hexagonal diamond silicon, biaxial ε_∥ = -2.25%, (0001) plane by MACE-MPA-0 (machine-learned potential) (remark: without LO-TO splitting) => highest-frequency Γ mode without LO–TO splitting 448 1/cm; vs experimental value: unstrained Si (4-layer polytype, P63/mmc): highest zone-centre phonon = 516 cm⁻¹ (powder, Raman at room temperature)
MgCl2 in Pmma by PBE+D3(BJ) (remark: without LO-TO splitting) => highest-frequency Γ mode without LO–TO splitting 451 1/cm
ordered InAs₀.₅P₀.₅ in P4̄m2, biaxial ε_∥ = -2.4%, (001) plane by DFT-r2SCAN (remark: without LO-TO splitting) => highest-frequency Γ mode without LO–TO splitting 311 1/cm
Co₂PdSi₆ in P3̄m1 by PET-OMat-S (machine-learned potential) (remark: without LO-TO splitting) => highest-frequency Γ mode without LO–TO splitting 368 1/cm